DFT results

Calculations on tetragonal IrNi [P4/mmm, #123] (in the unit cell of IrRh) with HSE06 yield a DOS within ~0.2 eV of EF of 0.647 states/eV per atom, a spin polarization near EF of -46.22 % and a highest spin moment of any atom of 1.190 μ_B. Calculations on tetragonal NaLi2SeCl [I4mm, #107] with PET-OMAD-S (machine-learned potential) (remark: doubtful: the cell is unstable against strain in DFT) yield a c11 of 46.72 GPa, a c12 of 2.14 GPa, a c13 of 2.01 GPa, a c33 of 14.74 GPa and a c44 of -6.77 GPa. With PET-OMat-S (machine-learned potential), we obtain for monoclinic CdPb3Sn2Se6 [Pm, #6] (under 3 GPa) (remark: without LO-TO splitting) a highest phonon wavenumber at q = 0 (without LO–TO splitting) of 162 cm^-1. With r²SCAN, we obtain for tetragonal CaNb2Ru3 [P4/mmm, #123] a DOS within ~0.2 eV of EF of 0.412 states/eV per atom, a direction-averaged Drude plasma frequency of 2.355 eV, an intraband plasma frequency ωp (E ∥ ab) of 2.269 eV, a Drude plasma energy ħω_p along the c axis of 2.519 eV, a product of resistivity and electron mean free path, averaged over directions of 34.38 10⁻¹⁶ Ω m² and an in-plane ρλ product of 36.56 10⁻¹⁶ Ω m². Calculations on rhombohedral AgAlS2 [R-3m, #166] ((0001) plane strained biaxially by -1%) with DD-RSH-CAM yield a theoretical band gap Eg of 2.79 eV. Experimentally, unstrained AgAlS2 (I-42d) has a band gap of 3.13 eV (single crystal, room-temperature gap). With r²SCAN, we obtain for cubic PdSnSb [F-43m, #216] an enthalpy of formation of -0.27 eV per atom. Calculations on cubic NiAl2 [Fm-3m, #225] with PBEsol (remark: doubtful) yield a DOS within ~0.4 eV of EF of 0.387 states/eV per atom. With HSE06, we obtain for monoclinic La4Te2Se2H3F [Cm, #8] a largest normal-mode wavenumber at the simulation cell's Brillouin-zone center of 990.7 cm^-1 and an energy relative to the composition-weighted average of La2TeSeH2 and La2TeSeF2 in their P-6m2 forms of 3.263 meV per atom. With HSE06, we obtain for tetragonal HfTi2Ag3 [P4/mmm, #123] (in the unit cell of HfTi2Zn3) a theoretical band gap Eg of 0.00 eV. Calculations on monoclinic Ba4As2ClBr [P2/m, #10] with HSE12s yield a theoretical Eg^dir of 1.731 eV. Calculations on vacancy-ordered double perovskite Cs2ZrBr6 [Fm-3m, #225] with rVV10 (remark: doubtful) yield a directionally averaged hole effective mass (harmonic mean) of 1.142 m_e. Calculations on tetragonal AgCuZnSnTe4 [I-4, #82] with LDA yield a Hill shear modulus of 19.70 GPa, an E_VRH of 52.68 GPa, a c11 of 70.14 GPa, a c12 of 45.15 GPa, a c13 of 45.72 GPa and a c33 of 70.89 GPa. Calculations on trigonal HfZrO [P3m1, #156] (+2.4% shear, axes [0001] and [1-100]) with r²SCAN yield an EPC constant λ of 0.351 and a mean free path le of conduction electrons at 300 K of 7.830 nm. Calculations on ZnInAl [P4/nmm] with PET-OMAD-S (machine-learned potential) yield a frequency of the lowest Γ-point optical mode (negative values denote imaginary frequencies) of 69.72 cm^-1. With r²SCAN, we obtain for orthorhombic BaSrHgSb2 [Cmc21, #36] a V/N of 35.5 Å³/atom. With r²SCAN, we obtain for tetragonal BeZnGeSiAs4 [I-4, #82] a lattice parameter a of 5.495 Å, a c-axis lattice parameter of 10.94 Å, a crystallographic density Dx of 4.772 g/cm^3 and an average nearest-neighbor distance of 2.330 Å. Calculations on rhombohedral ordered Sc0.5In0.5N [R-3m, #166] with PBEsol yield a static relative permittivity of 42.9. With r²SCAN+D3(BJ), we obtain for monoclinic Sc2Br4ICl [Cm, #8] a conduction-band effective mass of 1.44 m_e. Calculations on rhombohedral Ag2HfWO6 [R-3, #148] with PET-OMAD-S (machine-learned potential) yield a bulk modulus B of 182 GPa. With HSE06, we obtain for tetragonal SrCuGe3 [I4mm, #107] (in the unit cell of SrPtGe3) a DOS within ~0.2 eV of EF of 0.201 states/eV per atom. With r²SCAN, we obtain for cubic ordered Ge2.5Si0.5N4 [F-43m, #216] ((111) plane strained biaxially by -1.5%) an elastic strain energy of 9.362 meV per atom and an average in-plane stress (tensile positive) of -10.71 GPa. Calculations on BaTaBiO6 [P312] with r²SCAN yield an enthalpy of formation of -2.34 eV per atom. Calculations on cubic La6LuScO2 [Fm-3m, #225] ((001) plane strained biaxially by -1%) with MACE-MPA-0 (machine-learned potential) (remark: without LO-TO splitting) yield a highest phonon wavenumber at q = 0 (without LO–TO splitting) of 283 cm^-1. Calculations on trigonal Ga2AlAs3 [P3m1, #156] ((0001) plane strained biaxially by +2.4%) with r²SCAN yield an elastic strain energy of 13.71 meV per atom and an average in-plane stress (tensile positive) of 3.842 GPa. With r²SCAN, we obtain for tetragonal YRh2Sn [I4/mmm, #139] a DOS within ~0.2 eV of EF of 0.370 states/eV per atom and a ⟨vF⟩ of 5.762 10⁵ m/s. With LAK, we obtain for tetragonal Mo7Ag [P4/mmm, #123] (remark: doubtful: it includes the strain energy of another functional's geometry) an enthalpy of formation of 0.33 eV per atom. Calculations on monoclinic HfZrS2Te2 [Cm, #8] ((100) plane strained biaxially by +2%) with r²SCAN+D3(BJ) yield a maximum distance from S to its first-shell neighbors of 2.576 Å and a perpendicular strain ε⊥ along the (100) normal of -1.003 %. Calculations on anatase TiO2 (-0.75% axial strain in the [100] direction) with GFN1-xTB (tight binding) yield a V/N of 10.2 Å³/atom. Experiment gives unstrained TiO2 (I41/amd) a volume of 11.17 Å³/atom (diffraction). With PET-OMAD-S (machine-learned potential), we obtain for VWSi2C4 [P3m1] (on the lattice of HfWSi2C4) a frequency of the lowest Γ-point optical mode (negative values denote imaginary frequencies) of 93.66 cm^-1. Calculations on trigonal TiPtS3Te [P3m1, #156] with HSE06 yield a DOS within ~0.2 eV of EF of 0.156 states/eV per atom. Calculations on zinc-blende CdS [F-43m, #216] with PET-MAD-S 1.6 (machine-learned potential) yield a mean phonon thermal conductivity κph at a temperature of 300 K of 15.72 W/(m K) and a κl,avg (300 K, no isotope scattering) of 16.61 W/(m K). Measurements on CdS (P63mc) find a thermal conductivity of 0.2 W/(cm K) (300 K). With r²SCAN, we obtain for tau-MnAl a frequency of the lowest Γ-point optical mode (negative values denote imaginary frequencies) of 282.8 cm^-1.